Calculated properties

| compound | symmetry | system | theory | remark | result | experimental value |
|---|---|---|---|---|---|---|
| AlIrO4 | P-421m, #113 | - | PBEsol | - | density of states within about 0.4 eV of the Fermi level 0.354 states/eV per atom; energy relative to the I41md order 8.224 meV/atom | - |
| BaLa2MgS5 | I4/mcm | +1% uniaxial strain along [110] | PBEsol | - | mean electron mass 0.46 electron masses | - |
| AlBi2O6Ru | R-3m, #166 | on the lattice of Bi2RuFeO6 | rSCAN | - | net moment 0.10 μB per atom | - |
| CuLi7 | Cmmm, #65 | - | OFR2 | - | density of states within about 0.2 eV of the Fermi level 0.379 states/eV per atom | - |
| Mo4IrCoSi2 | P-4m2 | - | r2SCAN | - | bulk modulus 253 GPa | - |
| tungsten dioxide | I41/amd, #141 | - | RPA@r²SCAN | doubtful: it includes the strain energy of another functional's geometry | energy of formation -1.80 eV per atom | WO2 (P21/c): formation enthalpy -570 kJ/mol, or -1.97 eV/atom (298 K) |
| GeSiTi2 | C2/m, #12 | -1% biaxial strain in the (100) plane | r2SCAN | - | longest distance from Ge to its first shell of neighbours 3.119 Å | - |
| cubic Laves phase Pt2Pu | - | - | PBEsol+SOC | - | density of states within about 0.2 eV of the Fermi level 2.255 states/eV per atom; largest spin moment on one atom 4.680 μB; largest orbital moment on one atom, in size 2.574 μB | - |
| Ag6In2SbSn | P-6m2, #187 | - | SevenNet-0 (machine-learned potential) | without LO-TO splitting | top optical phonon 151 cm⁻¹ | - |
| C3GaTi4 | P63/mmc, #194 | - | r2SCAN | - | density of states within about 0.4 eV of the Fermi level 0.244 states/eV per atom | - |
| Fe5Sn | P-3m1, #164 | -3% biaxial strain in the (0001) plane | r2SCAN | - | density of states within about 0.2 eV of the Fermi level 0.574 states/eV per atom; spin polarisation near the Fermi level -37.40 %; largest spin moment on one atom 2.805 μB; energy relative to the unstrained cell 27.89 meV/atom; mean in-plane stress, positive in tension -10.90 GPa | - |
| SrMg2Ir4Si4 | I-42m | at 5 GPa | TM | - | calculated band gap 0.00 eV | - |
| Al9CuRh5 | R3, #146 | - | r2SCAN | - | volume 15.2 Å³ per atom | - |
| C6H4F8N2O6 | P-1 | -0.5% uniaxial strain along [100] | HSE06+BSE | - | binding energy of the lowest direct exciton 5.308 eV; energy of the lowest bright exciton 3.854 eV | - |
| OTi6 | P-31c, #163 | - | GFN1-xTB (tight binding) | - | volume 15.8 Å³ per atom | volume 15.49 Å³/atom (diffraction) |
| GaMnPt2 | Fm-3m, #225 | - | rSCAN | - | density of states within about 0.2 eV of the Fermi level 0.439 states/eV per atom; mean Fermi velocity 7.651 10⁵ m/s; spin polarisation near the Fermi level -16.44 %; largest spin moment on one atom 3.914 μB | - |